{"formula": "cubic Ag1 Pd1 Sc2", "sg": "Fm-3m", "xc": "GGA-PBEsol", "remark": "without LO-TO splitting", "top optical phonon [cm-1]": 228}
{"formula": "monoclinic Ni5 Te8", "sg": "C2/m", "xc": "PET-OMat-S (machine-learned potential)", "remark": "without LO-TO splitting", "top optical phonon [cm-1]": 201}
{"formula": "orthorhombic Cu1 In1 Sn1 Te4", "sg": "Imma", "xc": "MACE-MPA-0 (machine-learned potential)", "remark": "without LO-TO splitting", "top optical phonon [cm-1]": 153}
{"formula": "monoclinic C4 Hf1 Ta3", "sg": "C2/m", "xc": "MACE-MPA-0 (machine-learned potential)", "remark": "without LO-TO splitting", "top optical phonon [cm-1]": 702}
{"formula": "monoclinic Au1 K2 Li1 Te2", "sg": "C2/m", "xc": "PET-OMat-S (machine-learned potential)", "remark": "without LO-TO splitting", "top optical phonon [cm-1]": 471}
{"formula": "antifluorite Mg2Pb", "xc": "vdW-DF-cx", "remark": "without LO-TO splitting", "top optical phonon [cm-1]": 248}
{"formula": "β-Si3N4", "sg": "P63/m", "case": "-2.4% uniaxial strain along [0001]", "xc": "GGA-PBEsol", "remark": "without LO-TO splitting", "top optical phonon [cm-1]": 1064, "experiment": "unstrained Si3N4 (P63/m): highest zone-centre phonon = 1047 cm⁻¹ (Raman)"}
{"formula": "cubic Ni1 Ta7", "sg": "Pm-3", "xc": "GGA-PBEsol", "remark": "without LO-TO splitting", "top optical phonon [cm-1]": 240}
{"formula": "trigonal Hg2 S1 Sn1 Te2", "sg": "P-3m1", "xc": "PET-OMat-S (machine-learned potential)", "remark": "without LO-TO splitting", "top optical phonon [cm-1]": 128}
{"formula": "MgCdCo2O4", "sg": "Cmmm", "xc": "PET-OMat-S (machine-learned potential)", "remark": "without LO-TO splitting", "top optical phonon [cm-1]": 530}
{"formula": "orthorhombic Al1 Co1 Pt1", "sg": "Pnma", "xc": "MACE-MPA-0 (machine-learned potential)", "remark": "without LO-TO splitting", "top optical phonon [cm-1]": 297}
{"formula": "Tl2NaSbO4", "sg": "I-4", "xc": "GAM", "remark": "without LO-TO splitting", "top optical phonon [cm-1]": 704}